compound, symmetry, case, theory, result, measured
trigonal HfO5Ti3, "P3, #143", -, r2SCAN+U, cell volume per atom 11.5 A^3/atom, -
monoclinic AlGa2Ho4Si2, "C2/m, #12", -, r²SCAN, formation energy -0.79 eV/atom, -
tetragonal As2PbSr, "I-42d, #122", -, r2SCAN+rVV10, cell volume per atom 31.3 A^3/atom, -
MgZr(BO3)2, R-3, -, "r2SCAN, harmonic", "frequency of the lowest-lying optic mode at the Brillouin-zone centre (r²SCAN, imaginary taken as negative) 174 cm-1; highest zone-centre mode frequency from r²SCAN, neglecting LO–TO splitting 1236 cm-1; lowest wavenumber of the cell-doubling phonons calculated with r2SCAN (negative if imaginary) 104 cm-1; r²SCAN minimum phonon frequency (negative if imaginary, otherwise set to 0) 0 cm-1; ω_max (r2SCAN) 1396 cm-1; average phonon frequency (r2SCAN) 537 cm-1", -
WO2, P63/mmc, no spin, r²SCAN, cell volume per atom 12.0 A^3/atom, WO2 (P21/c): volume 11.09 Å³/atom (diffraction)
tetragonal LiMnP, "P4/nmm, #129", -, r²SCAN, net spin moment 0.00 Bohr magnetons per atom, -
triclinic B2Ba2F14Si, "P1, #1", -, DD-RSH-CAM with spin-orbit coupling, calculated energy by which the lowest direct gap exceeds the band gap with the DD-RSH-CAM functional 0.00 eV, -
orthorhombic Al6CrTi17, "Amm2, #38", -, r²SCAN, compression modulus 111 GPa, -
orthorhombic B4Y3, "Immm, #71", no spin, r²SCAN, formation energy -0.49 eV/atom, -
orthorhombic Cr2CuMn2S8V, "Imm2, #44", -, r²SCAN, formation energy -0.95 eV/atom, -
orthorhombic NaAl(CO3)(OH)2 (dihydroxyaluminum sodium carbonate), "Imma, #74", -, r²SCAN, G-modulus 24 GPa; Young's modulus 65 GPa, -
hexagonal Cr3GeTe3, "P6_3/m, #176", -, r²SCAN, D_calc 5.82 g/cm^3; energy relative to competing phases 86 meV per atom; cohesive energy 3.28 eV/atom; density of states at the Fermi energy 0.26 per eV per atom, -